First-principles data

We ran PBEsol+SOC on UIrGa5 [P4/mmm] and found that its D(E) averaged from about 0.2 eV below to about 0.2 eV above E_F is 0.665 states/eV per atom.

In experiments on unstrained Pd2Si (P-62m), the volume is 13.94 Å³/atom (diffraction). We ran r2SCAN meta-GGA on palladosilicide (palladium silicide) (+1.5% uniaxial strain along [11-20]) and found that its average volume per atom is 14.1 A^3/atom.

We ran DFT (PBEsol) on MgTiN2 [I-42d] and found that its formation enthalpy is -1.33 eV per atom.

When Ta2Nb2MoP5 [P-6m2] (P-6m2 order with 20% unlike pairs) is calculated with MS1, the calculated E_gap is 0.00 eV.

When cubic sodium tantalum oxide is calculated with DFT (PBEsol), the lowest optical phonon frequency at Γ (imaginary shown as negative) is -41.95 1/cm, the average electronic part of the relative permittivity is 5.277, the direction-averaged n(0) is 2.297 and the optical anisotropy Δn (n_e − n_o) is 0.000.

We ran DFT (PBEsol) on Si3Ru2C2N3 [R3m] (at 16 GPa) and found that its D(E) averaged from about 0.2 eV below to about 0.2 eV above E_F is 0.424 states/eV per atom.

When KAgO2 [Pmmm] (-3% biaxial strain in the (001) plane) is calculated with DFT (PBEsol), the E_strain is 12.28 meV per atom and the average in-plane normal stress (+ tensile, − compressive) is -4.141 GPa.

When Hf3CrAl2C2 [P3m1] is calculated with SevenNet-0 (machine-learned potential), the compression modulus is 133 GPa.

We ran HSE06 hybrid DFT on Hf3Cr2In3 [Immm] (no spin) (remark: doubtful: it includes the strain energy of another functional's geometry) and found that its energy referenced to the state obtained from a ferromagnetic (FM) initial guess is 1257 meV per Cr atom.

We ran HISS+SOC on Pb2Lu2O5 [P4/mmm] and found that its lowest optical phonon frequency at Γ (imaginary shown as negative) is -144.7 1/cm.

We ran r2SCAN meta-GGA on PtNiPb2O6 [R3] and found that its D(E) averaged from about 0.2 eV below to about 0.2 eV above E_F is 0.233 states/eV per atom, its spin polarization near E_F is -15.96 % and its maximum atom-resolved spin moment is 1.617 Bohr magnetons.

When ScNb2O6 [P21] (+2% uniaxial strain along [100], other dimensions held) is calculated with DFT (PBEsol), the calculated E_gap is 0.00 eV.

When MoCoSi [P4/nmm] is calculated with HSE06 hybrid DFT, the D(E) averaged from about 0.2 eV below to about 0.2 eV above E_F is 0.289 states/eV per atom, the G_Hill is 148.1 GPa, the Young's modulus (Voigt–Reuss–Hill average) is 374.9 GPa, the energy per atom referenced to the Pnma structure is 53.22 meV per atom, the ν_VRH is 0.266 and the polycrystalline P-wave velocity is 7.520 km s⁻¹.

We ran optPBE-vdW on Pt4Si5 [I4/mmm] (remark: doubtful: it includes the strain energy of another functional's geometry) and found that its formation enthalpy is 0.09 eV per atom.

We ran HSEsol on wolframite-type iron(II) tungstate and found that its magnetization M is 0.67 μB per atom.

When Fe4CoAl2 [R-3m] (at 2 GPa) is calculated with DFT (PBEsol), the average volume per atom is 11.1 A^3/atom.